crystal; space group; case; experiment; functional; remark; result
NiIn₂; P3̄m1, No. 164; -; -; PBEsol; -; V/N 18.7 A^3/atom
CoNiGe₂; Pmc2₁, No. 26; -; -; PBEsol; -; V/N 12.9 A^3/atom
K₂MnSe₂O₇; P4̄2₁m, No. 113; -; -; PBE+U; -; highest spin moment of any atom 4.580 μ_B
Nb₂VRe; P2/m, No. 10; +2% [010] uniaxial strain; -; LDA (VWN); -; "average DOS within approximately ±0.2 eV of the Fermi level 0.756 states/eV per atom; average band velocity magnitude at EF 4.971 10⁵ m/s"
LiZnSb; P63mc; -1.2% uniaxial strain along [010]; -; AM05+U; -; conduction-band effective mass 0.31 m_e
ZrGeSi2O8; C2; -; -; rigid-ion Morse (force field); -; V/N 16.1 A^3/atom
ZnCr2O4; Fd-3m; -1.2% biaxial strain in the (001) plane; -; rigid-ion Morse (force field); not the ground state; "E(ε) − E(0) 2.406 meV/atom; direction-averaged in-plane stress σip (positive for tension) -3.119 GPa"
ScInGaN3; P3m1; +1.5% uniaxial strain along [1-100]; -; GW (G₀W₀@PBE); -; calculated energy gap 1.24 eV
zabuyelite (Li₂CO₃); -; under biaxial strain of -2.25% in the (100) plane, other dimensions fixed; unstrained Li2CO3 (C2/c): optical gap 7.5 eV (roughly, between 7.1 and 7.6 eV by the onset's assumed shape, at 295 K, by reflection electron energy loss spectroscopy); HSE06@PBE; -; calculated energy gap 7.23 eV
Pt₂Ge₃; Pnma, No. 62; uniaxial ε_[001] = +2.4%, ε⊥ = 0; -; r2SCAN; -; "mean NN distance 2.525 Å; shortest Ge–neighbor distance in the first coordination shell 2.508 Å; longest Ge–X distance (X = first-shell neighbor) 2.644 Å"
fluorite MgF₂; -; -2% [110] uniaxial strain; -; vdW-DF-cx; -; lowest ω_opt(Γ) (< 0 if imaginary) 295.1 cm^-1
InSe; R3m, No. 160; -; a = 4.002, c = 24.961 Å (gamma polytype, rhombohedral, X-ray diffraction), density 5.53 g/cm³ (rhombohedral); PBE+D3(BJ); -; "lattice parameter along the a axis 4.026 Å; c-axis length 24.81 Å; theoretical density 5.543 g/cc; mean NN distance 2.655 Å; shortest Se–neighbor distance in the first coordination shell 2.655 Å; longest Se–X distance (X = first-shell neighbor) 2.656 Å"